Q: What does r2SCAN give for HfPt6Cu (P4/mmm, no. 123)?
A: The mean atomic volume is 15.3 Å^3/atom.

Q: What does r2SCAN give for Zr2Pd2Zn3 (C2/m, no. 12)?
A: The mean atomic volume is 16.8 Å^3/atom.

Q: What does r2SCAN+rVV10 give for K2CeCl8 (C2/m, no. 12)?
A: The mean atomic volume is 32.9 Å^3/atom.

Task: estimate the r2SCAN result for PdAg2Au (I4/mmm, no. 139).
Answer: mean atomic volume 16.6 Å^3/atom

Q: What does r2SCAN give for Li3Y2AlS6 (C2/m, no. 12)?
A: The mean atomic volume is 19.1 Å^3/atom.

Q: What does r2SCAN give for CeCdTl (P63/mmc, no. 194)?
A: The mean atomic volume is 27.3 Å^3/atom.

Q: What does r2SCAN give for TiMo7 (R-3m, no. 166)?
A: The mean atomic volume is 15.6 Å^3/atom.

Measurements on Mg2Si (Fm-3m) find a volume of 21.22 Å³/atom (diffraction).
Task: estimate the r2SCAN result for magnesium silicide (P-62m, no. 189).
Answer: mean atomic volume 19.5 Å^3/atom

Task: estimate the r2SCAN result for Sc2Hf3Fe2 (C2/m, no. 12).
Answer: mean atomic volume 19.3 Å^3/atom

Task: estimate the r2SCAN result for ScRuPdAl (P4mm, no. 99).
Answer: mean atomic volume 15.3 Å^3/atom

Q: What does r2SCAN give for V2W3Cr2 (R-3m, no. 166)?
A: The mean atomic volume is 14.0 Å^3/atom.

Q: What does r2SCAN give for MgRhPtAl (F-43m, no. 216)?
A: The mean atomic volume is 14.2 Å^3/atom.

Task: estimate the r2SCAN result for KRhPu2S4 (Cmcm, no. 63).
Answer: mean atomic volume 23.5 Å^3/atom

Task: estimate the r2SCAN+rVV10 result for C22H12Br2N2O2 (Pc, no. 7).
Answer: mean atomic volume 11.0 Å^3/atom

Q: What does r2SCAN give for NiAlON (P4/nmm, no. 129)?
A: The mean atomic volume is 10.2 Å^3/atom.

Q: What does r2SCAN give for LiSc2RuO6 (P21/c, no. 14)?
A: The mean atomic volume is 10.3 Å^3/atom.

Task: estimate the r2SCAN result for LaFeBC (P4/nmm, no. 129).
Answer: mean atomic volume 14.6 Å^3/atom

Task: estimate the r2SCAN result for Y2RhCu (P21/m, no. 11).
Answer: mean atomic volume 21.4 Å^3/atom

Task: estimate the r2SCAN result for NbVCu (P21/m, no. 11).
Answer: mean atomic volume 14.4 Å^3/atom

Q: What does r2SCAN give for Sc4Rh3Al (P4/mmm)?
A: The mean atomic volume is 17.3 Å^3/atom.

Task: estimate the r2SCAN result for Sc2Cr4In3C3 (C2/c, no. 15).
Answer: mean atomic volume 14.6 Å^3/atom

Q: What does r2SCAN give for K4Ru2OF10 (I4/mmm, no. 139)?
A: The mean atomic volume is 16.3 Å^3/atom.

Q: What does r2SCAN+rVV10 give for PuICl (C2/m, no. 12)?
A: The mean atomic volume is 32.7 Å^3/atom.

Q: What does r2SCAN give for PmZnSbO (P4/nmm)?
A: The mean atomic volume is 20.5 Å^3/atom.

Task: estimate the r2SCAN result for ordered Sr0.5Ca0.5RhGe (P4mm, no. 99).
Answer: mean atomic volume 21.8 Å^3/atom

Q: What does r2SCAN give for Ni5AlSb (P4/mmm, no. 123)?
A: The mean atomic volume is 12.9 Å^3/atom.

Task: estimate the r2SCAN+rVV10 result for K2DyTmSe4 (P2/m, no. 10).
Answer: mean atomic volume 28.0 Å^3/atom

Q: What does r2SCAN give for Sr2Au4In2Al (I4/mmm, no. 139)?
A: The mean atomic volume is 24.1 Å^3/atom.

Q: What does r2SCAN+rVV10 give for Rb2KErCl6 (P21/c)?
A: The mean atomic volume is 31.4 Å^3/atom.

Q: What does r2SCAN give for Hf2PS (R3m, no. 160)?
A: The mean atomic volume is 17.6 Å^3/atom.

Q: What does r2SCAN+rVV10 give for Na3Ba2PaSe6 (C2/m, no. 12)?
A: The mean atomic volume is 29.6 Å^3/atom.

Q: What does r2SCAN give for Nb2NiS5 (C2/m)?
A: The mean atomic volume is 18.3 Å^3/atom.